Calculated properties

We ran GGA-PBEsol on MgCd2STe2 (space group Cm) and found that its bulk modulus is 45 GPa. When Ir$_{2}$NiGa (space group P4/mmm) is calculated with HSE, the calculated band gap is 0.00 eV. When KRbNa$_{2}$ZrTe$_{4}$ (space group P2) is calculated with HSE (remark: without LO-TO splitting), the highest zone-center phonon frequency is 242 cm-1. When CoNiAgCu (space group Pmm2) is calculated with GGA-PBEsol, the lowest optical phonon at the zone centre (negative if imaginary) is 98.91 cm⁻¹. We ran HSE on ordered GeS$_{0.2}$Se$_{0.6}$Te$_{0.2}$ (space group I4mm) and found that its mean electron effective mass is 0.21 m_e. We ran r²SCAN on ordered Ba$_{0.5}$Sr$_{0.5}$Au$_{2}$AgZn$_{2}$ (space group C2/m) and found that its lowest optical phonon at the zone centre (negative if imaginary) is 43.00 cm⁻¹. We ran GGA-PBEsol on ordered Hf$_{0.5}$Zr$_{0.5}$Mo (space group Fm$\bar{3}$m) and found that its calculated band gap is 0.00 eV. We ran DFT-LDA on ordered Sn$_{2}$Se$_{1.5}$S$_{1.5}$ (space group P2/m) and found that its volume is 23.2 Å³/atom. We ran PBEsol+D3(BJ) on BeO (space group Pm$\bar{3}$n) (at a pressure of 5 GPa) and found that its volume is 8.2 Å³/atom. As measured, BeO (P63mc) at ambient pressure has a volume of 6.90 Å³/atom (diffraction). We ran GGA-PBEsol on RbIBr$_{2}$ (space group R$\bar{3}$m) and found that its lowest optical phonon at the zone centre (negative if imaginary) is 26.76 cm⁻¹, its mean electronic relative permittivity is 3.946, its long-wavelength refractive index (mean over directions) is 1.986 and its birefringence (extraordinary less ordinary index) is 0.639. When MgPdO$_{3}$ (space group P6$_{3}$22) is calculated with GGA-PBEsol, the hole mass (harmonic mean over directions) is 3.698 m_e, the shear modulus (Hill average) is 50.16 GPa, the Young's modulus (Hill average) is 132.1 GPa, the elastic constant C11 is 174.1 GPa and the elastic constant C12 is 79.58 GPa. When TiCoSi (space group P$\bar{6}$2m) (uniaxially strained by +1.2% along [11$\bar{2}$0]) is calculated with GGA-PBEsol, the lowest optical phonon at the zone centre (negative if imaginary) is 97.22 cm⁻¹.